First-principles data

MgBeTe2 in I-42d, electrons / HSE06 + SOC / Seebeck coefficient S at T = 600 K and doping concentration 1e+18 cm⁻³ -465 μV K⁻¹ / Seebeck coefficient S at T = 600 K and doping concentration 1e+19 cm⁻³ -271 μV K⁻¹ / Seebeck coefficient S at T = 600 K and doping concentration 1e+20 cm⁻³ -119 μV K⁻¹
VPdF6 in P-1 / r2SCAN+U / average vibrational frequency of the palladium atoms 156 cm⁻¹ / average vibrational frequency of the vanadium atoms 361 cm⁻¹ / average vibrational frequency of the fluorine atoms 301 cm⁻¹
BaGaBO3F2 in P6_3/m / r2SCAN meta-GGA / c_v at 298 K 0.475 J g⁻¹ K⁻¹
CuInO5P in Pnma / r2SCAN meta-GGA / V/N 11.8 Å³/atom; vs experiment: volume 11.69 Å³/atom (diffraction)
YAlS3 in Pnma, holes / r2SCAN + SOC / Seebeck coefficient S at T = 900 K and doping concentration 1e+18 cm⁻³ 686 μV K⁻¹ / Seebeck coefficient S at T = 900 K and doping concentration 1e+19 cm⁻³ 488 μV K⁻¹ / Seebeck coefficient S at T = 900 K and doping concentration 1e+20 cm⁻³ 296 μV K⁻¹ / Seebeck coefficient S at T = 900 K and doping concentration 1e+21 cm⁻³ 131 μV K⁻¹
huntite-type NdAl3B4O12 / r2SCAN meta-GGA / F_vib(50 K) 108 meV atom⁻¹ / F_vib(100 K) 107 meV atom⁻¹ / F_vib(200 K) 103 meV atom⁻¹ / F_vib(298 K) 93 meV atom⁻¹ / F_vib(600 K) 35 meV atom⁻¹ / F_vib(1000 K) -91 meV atom⁻¹
defect-spinel Al2S3, at 600 K / r2SCAN meta-GGA / single-grain lattice thermal conductivity κ_l (a axis, 100 nm grain) 2.5 W/m-K / lattice thermal conductivity along the b axis within a single 100 nm grain 2.5 W/m-K / lattice thermal conductivity along the c axis within a single 100 nm grain 2.2 W/m-K
Sn2Lu2O7 in Fd-3m, Lu 4d5/2 level / HSE06 hybrid DFT / core-level binding energy referenced to the VBM 188.54 eV
GaAgO2 in Pna2_1, n-type conduction / HSE06 + SOC / Seebeck coefficient S at T = 300 K and doping concentration 1e+18 cm⁻³ -331 μV K⁻¹ / Seebeck coefficient S at T = 300 K and doping concentration 1e+19 cm⁻³ -151 μV K⁻¹ / Seebeck coefficient S at T = 300 K and doping concentration 1e+20 cm⁻³ -41 μV K⁻¹
SnHgS in P2_1/m / r2SCAN+rVV10 / mean phonon frequency 110 cm⁻¹ / Debye temperature from the mean phonon frequency 210 K / largest phonon band gap 54 cm⁻¹ / vibrational zero-point energy 20.4 meV atom⁻¹ / c_v at 298 K 0.206 J g⁻¹ K⁻¹
orthorhombic SnAg3 / PBEsol + SOC / phonon energy at 50% accumulation of the 77 K electrical resistivity 9.2 meV
InScS3 in Cmc2_1 / r2SCAN+rVV10 and r2SCAN (remark: signs depend on the cell's orientation) / piezoelectric strain constant d15 9.9 pC/N / piezoelectric strain constant d24 14.1 pC/N / piezoelectric strain constant d31 2.3 pC/N / piezoelectric strain constant d32 2.1 pC/N / piezoelectric strain constant d33 -1.1 pC/N
Al6Ge5 in R-3c / r2SCAN + SOC (remark: The undoped crystal's own electrons and holes change the coefficient by 10 μV/K or more up to 10¹⁸ per cm³ at 600 K and up to 10¹⁹ at 900 K, and the second set's often at heavier doping and lower temperature too. Those values, of which some even have their sign reversed, hang on the gap, and on giving electrons and holes the same relaxation time. r2SCAN usually makes a gap too narrow. HSE06 gives these bands a gap of 0.78 eV) / intrinsic σ/τ along the a axis at 300 K 2.5e-05 ×10¹⁸ per Ω m s / intrinsic σ/τ along the a axis at 600 K 0.033 ×10¹⁸ per Ω m s / intrinsic σ/τ along the a axis at 900 K 0.46 ×10¹⁸ per Ω m s / undoped conductivity σ along lattice vector c divided by scattering time τ at 300 K 1.3e-05 ×10¹⁸ per Ω m s / undoped conductivity σ along lattice vector c divided by scattering time τ at 600 K 0.017 ×10¹⁸ per Ω m s / undoped conductivity σ along lattice vector c divided by scattering time τ at 900 K 0.28 ×10¹⁸ per Ω m s
AlInMgSe4 in I-4 / r2SCAN+rVV10 / rms displacement of Se along c at 298 K 0.117 Å / 298 K rms displacement ⟨u_⊥c²⟩^(1/2) of selenium atoms 0.116 Å
Al2Se3O9 in P6_3/m, at 600 K / r2SCAN meta-GGA / frequency below which phonons contribute 50% of κ_L in 100 nm grains 62 cm⁻¹ / frequency below which phonons contribute 90% of κ_L in 100 nm grains 156 cm⁻¹
AlPrO3 in R-3c, at 300 K / r2SCAN meta-GGA / third-order force as a percentage of the second-order force for classical thermal displacements 12 / percentage share of four-phonon interactions in the scattering of heat-conducting phonons 9 / percentage of κ_lat carried by phonon coherences 7
CuAuAl2Te4 in I-4 / r2SCAN+rVV10 / shortest Cu–Te distance 2.57 Å / shortest Al–Te distance 2.63 Å / shortest Au–Te distance 2.72 Å
CeB2C in R-3m / r2SCAN meta-GGA / mean on-site force constant Φ_ii of Ce 176 N/m / mean on-site force constant Φ_ii of B 276 N/m / mean on-site force constant Φ_ii of C 370 N/m
aluminate sodalite Al6Sr4O12Se / r2SCAN meta-GGA / maximum Pockels coefficient r_max 1.23 pm/V / max. electro-optic FOM (n³r) 5.62 pm/V / largest n³r divided by the dielectric constant along the field 0.62 pm/V / index of refraction (n) 1.66
ZrTiAs in I4/mmm / r2SCAN meta-GGA / single-axis rms displacement u_rms (Zr, 298 K) 0.062 Å / single-axis rms displacement u_rms (Ti, 298 K) 0.068 Å / single-axis rms displacement u_rms (As, 298 K) 0.062 Å
InNiF6 in P-1 / r2SCAN+U / single-axis rms displacement u_rms (Ni, 298 K) 0.080 Å / single-axis rms displacement u_rms (In, 298 K) 0.087 Å / single-axis rms displacement u_rms (F, 298 K) 0.114 Å
monoclinic VAg3O4, positive charge carriers (holes) / r2SCAN + SOC (remark: The undoped crystal's own electrons and holes change the coefficient by 10 μV/K or more up to 10¹⁸ per cm³ at 900 K, and the second set's often at heavier doping and lower temperature too. Those values hang on the gap, and on giving electrons and holes the same relaxation time. r2SCAN usually makes a gap too narrow. HSE06 gives these bands a gap of 2.03 eV) / Seebeck coefficient S at T = 900 K and doping concentration 1e+18 cm⁻³ 542 μV K⁻¹ / Seebeck coefficient S at T = 900 K and doping concentration 1e+19 cm⁻³ 548 μV K⁻¹ / Seebeck coefficient S at T = 900 K and doping concentration 1e+20 cm⁻³ 353 μV K⁻¹ / Seebeck coefficient S at T = 900 K and doping concentration 1e+21 cm⁻³ 160 μV K⁻¹
Mo3Bi10O24 in C2 / r2SCAN meta-GGA (remark: signs depend on the cell's orientation) / e34 component of the piezoelectric stress tensor 0.03 C/m2 / e36 component of the piezoelectric stress tensor -0.16 C/m2
AlAuCa in Pnma / PBEsol + SOC / electron-phonon coupling parameter λ_ep 0.28 / percentage of the electron-phonon coupling constant λ from the three lowest branches 24 % / T_c 0.00 K / anisotropic superconducting transition temperature 0.00 K / renormalized Sommerfeld coefficient γ_0(1 + λ_ep) 3.6 mJ/(K² mol of formula units) / density of states at the Fermi level for both spins 0.39 per eV per atom